First-principles data

Calculations on tetragonal Ga2GeN4Zn (I-42m) with G0W0 with spin-orbit coupling yield a theoretical band gap E_g of 3.19 eV. As measured, Ga2GeN4Zn (alloy, P63mc) has a band gap of 3.02 eV.